Calculated properties

| crystal | symmetry | case | theory | remark | result | measured |
|---|---|---|---|---|---|---|
| ordered Sn0.5Si0.5C | No. 115 | (100) biaxial strain, ε = +1% | PBEsol | - | c-axis length 4.765 Å; density ρ 5.418 g/cm3; mean nearest-neighbour distance 1.990 Å; d_min(Si–first shell) 1.931 Å; d_max from Si to its first coordination shell 1.945 Å; relative change in the (100) interplanar spacing -0.388 % | - |
| Cd3Br4Cl2 | No. 2 | (100) biaxial strain, ε = -1.2% | r²SCAN | doubtful | hole effective mass (harmonic mean over directions) 1.193 m₀ | - |
| SbInSe2Te | - | sheet, +0.5% biaxial strain in its plane | PBE+D3 | - | E_strain 0.409 meV atom⁻¹; mean in-plane 2D stress (positive = tensile) 0.434 N/m | - |
| LaAuTi2O6 | P4/mmm | - | HSE03 | - | calculated VBM–CBM gap 2.23 eV | - |
| PtCrO2 | No. 166 | - | r²SCAN | not the ground state; doubtful | density of states N(E) averaged over approximately E_F ± 0.2 eV 0.117 states/eV per atom; spin polarisation near the Fermi level -0.16 % | - |
| hexagonal close-packed iridium | - | under an applied pressure of 15 GPa | PBEsol | - | density of states N(E) averaged over approximately E_F ± 0.2 eV 1.073 states/eV per atom | - |
| Ta2O5 | I4/mmm | - | PBE | - | ΔE_f -2.73 eV per atom | Ta2O5 (phase not stated): formation enthalpy = -2089.2 kJ/mol |
| MgGa5 | No. 187 | - | LDA | - | ΔE_f 0.05 eV per atom | - |
| Li2VGaO4 | No. 10 | - | SevenNet-0 (machine-learned potential) | - | lowest ω_opt(Γ) (< 0 if imaginary) 123.2 cm⁻¹ | - |
| SrCaBi | No. 139 | - | AM05 | doubtful: it includes the strain energy of another functional's geometry | ΔE_f -0.69 eV per atom | - |
| Sr2PtTeO6 | No. 12 | - | PBEsol | - | ΔE_f -1.75 eV per atom | - |
| LaScAl2O6 | No. 164 | with the lattice vectors of LaYAl2O6 | vdW-DF-C09 | - | calculated lowest direct band-gap energy E_dir 3.486 eV | - |
| CoZn3O4 | No. 6 | - | PBEsol+U | - | total magnetic moment per atom 0.00 μB/atom | - |
| AlCNi3 | Pm-3m | +3% uniaxial strain along [110] | PBEsol | - | volume 10.5 Å^3/atom | - |
| AuTe2I | Pmma | +2.4% biaxial strain in the (001) plane | PBE | - | E_strain 6.513 meV atom⁻¹; mean in-plane stress (negative in compression) 1.302 GPa | - |
| tetragonal BiOCl | P4/nmm | - | PBE+D3(BJ) | - | lattice parameter a 3.902 Å; c-axis length 7.350 Å; density ρ 7.730 g/cm3; mean nearest-neighbour distance 2.572 Å; d_min(O–first shell) 2.328 Å; d_max from O to its first coordination shell 2.328 Å | a = 3.885, c = 7.349 Å (293 K, diffraction), density = 7.72 g/cm³ (288 K) |
| SiH | No. 164 | - | rev-vdW-DF2 | without LO-TO splitting | ω_max(Γ) 2121 cm⁻¹ | - |
| Tl2ZnCrF7 | Ima2 | - | PBE+U | - | lattice parameter a 10.86 Å; lattice constant b 8.471 Å; c-axis length 7.750 Å | - |
| Sb2WO6 | No. 41 | - | r²SCAN | doubtful | conduction-band effective mass 1.37 m₀ | - |
| Li2HOI | No. 62 | shear strain of +1.8% between the [100] and [010] directions | PBE | - | lowest ω_opt(Γ) (< 0 if imaginary) 29.99 cm⁻¹; average high-frequency dielectric constant 2.766; long-wavelength refractive index n_∞ averaged over polarisation directions 1.663 | - |
| L12 PdAu3 | No. 221 | - | PBEsol | doubtful | avg. Fermi velocity v_F 9.146 10⁵ m/s | - |
| ordered Mg0.5Cd0.5Se0.25Te0.75 | No. 8 | uniaxial strain ∥ [001]: -0.8% | LAK | - | calculated VBM–CBM gap 1.98 eV | - |
| BaSnHf2O6 | No. 123 | - | PBE | doubtful | hole effective mass (harmonic mean over directions) 1.431 m₀ | - |
| SnSi3C2Ge2 | P3m1 | - | PET-MAD-S 1.6 (machine-learned potential) | - | volume 16.9 Å^3/atom | - |